Calculated properties

We ran r2SCAN on Tl2PdS2 [Cmc21] (on the lattice of K2PdS2) (remark: doubtful: the gap is so narrow that the bands may be inverted) and found that its hole mass (harmonic mean over directions) is 0.755 m_e. When CrRbI3 [C2/m] (spins alternating (001) planes) is calculated with HLE16, the net magnetic moment is 0.00 μB per atom. We ran GAM on Al2FeMn4O [P-3m1] and found that its calculated band gap is 0.00 eV. We ran r2SCAN on Ni9GaGe2 [I4/mmm] (I4/mmm order with 67% unlike pairs) and found that its formation energy is -0.27 eV per atom. When Zn3Cd3S2Se4 [P3m1] is calculated with HSE06, the formation energy is -0.79 eV per atom. When AgSc2 [I4/mmm] is calculated with MACE-MPA-0 (machine-learned potential) (remark: without LO-TO splitting), the highest zone-center phonon frequency is 166 cm⁻¹. When Li2MgSnS4 [I-4] is calculated with mBEEF, the hole mass (harmonic mean over directions) is 0.923 m_e. When Na2Sb2SeS3 [C2/m] is calculated with PET-OMAD-S (machine-learned potential), the formation energy is -0.66 eV per atom. When PbCoLu [P63/mmc] is calculated with PBEsol, the formation energy is -0.20 eV per atom. We ran HLE17 on zinc telluride [P6422] (-3.6% biaxial strain in the (11-20) plane) and found that its hole mass (harmonic mean over directions) is 0.181 m_e. As measured, unstrained ZnTe (phase not stated) has a hole mass of 0.6 m_e (300 K, zincblende and wurtzite not distinguished). When In2B2N3As [P3m1] is calculated with PET-OMat-S (machine-learned potential) (remark: doubtful: it includes the strain energy of another functional's geometry), the formation energy is 0.14 eV per atom. When RbKSc2Sb2O [I4mm] is calculated with BEEF-vdW, the volume is 28.1 Å³ per atom. When Pb2H2Cl4 [P21/c] is calculated with rVV10, the bulk modulus is 14 GPa. We ran HSE06 on Ni3Sb [I4/mmm] and found that its calculated band gap is 0.00 eV. When AlIn4P4Sb [Imm2] (+3% biaxial strain in the (001) plane) is calculated with HSE06, the calculated smallest direct gap is 0.981 eV and the median energy of the optical transitions is 4.449 eV. When Ir6CrTi [P4/mmm] is calculated with LDA (remark: without LO-TO splitting), the highest zone-center phonon frequency is 258 cm⁻¹. We ran HSE06 on SnThTe3 [P21/m] and found that its calculated band gap is 1.05 eV. We ran LDA on Al2Ru3Mn [P4/mmm] (remark: not the ground state) and found that its net magnetic moment is 0.35 μB per atom. We ran SevenNet-0 (machine-learned potential) on Cs2PuO2Br4 [C2/m] (remark: without LO-TO splitting) and found that its highest zone-center phonon frequency is 960 cm⁻¹. When Ag2Bi2ZrO4Se2 [I4/mmm] (-0.75% biaxial strain in the (001) plane) is calculated with PET-OMAD-S (machine-learned potential), the energy relative to the unstrained cell is 1.451 meV/atom and the mean in-plane stress, positive in tension is -1.931 GPa. We ran PET-OMat-S (machine-learned potential) on NiRb4O4 [C2/m] and found that its lowest optical phonon at the zone centre (negative if imaginary) is 60.89 cm⁻¹. When InCu2Y2 [P4/mbm] (+1.6% uniaxial strain along [110]) is calculated with PET-MAD-S 1.6 (machine-learned potential), the volume is 21.4 Å³ per atom. When Al2InGaN4 [C2/m] (-1.5% uniaxial strain along [001]) is calculated with WC, the calculated band gap is 2.05 eV. When GaNiSc2O6 [R3] is calculated with HSE06, the net magnetic moment is 0.10 μB per atom. We ran PBEsol+SOC on Ga3CuNd [I4mm] and found that its density of states within about 0.2 eV of the Fermi level is 1.198 states/eV per atom, its largest spin moment on one atom is 3.020 μB and its largest orbital moment on one atom, in size is 2.170 μB. In the lab, it shows an ordered moment of 2.13 μB (single crystal, for Nd, 0.3 K, single-crystal neutron diffraction). When BeCdPb2S4 [P3m1] (on the lattice of Pb2CdBeSe4) is calculated with WC, the mean electron effective mass is 0.92 electron masses. We ran MS-PBEl on In2Ni2Co2CdMg [P-4m2] (at 6 GPa) and found that its net magnetic moment is 0.33 μB per atom. When AgPd2Mg [Fm-3m] is calculated with HSE06, the formation energy is -0.56 eV per atom. We ran r2SCAN on Hf2AgCuK2Te6 [Amm2] and found that its median energy of the optical transitions is 2.939 eV. When NiCoFe14 [I4/mmm] (+1% biaxial strain in the (001) plane) is calculated with MEAM (force field), the volume is 11.8 Å³ per atom. When Mo2W2SSe7 [P3m1] (+0.5% biaxial strain in the (0001) plane) is calculated with GFN1-xTB (tight binding) (remark: doubtful: it relaxed to a cell whose proportions differ from the given one's by over 8%), the volume is 19.2 Å³ per atom. We ran SevenNet-0 (machine-learned potential) on NiMn5 [Amm2] (+2% uniaxial strain along [010]) and found that its energy relative to the unstrained cell is 2.129 meV/atom and its uniaxial stress, positive in tension is 2.854 GPa.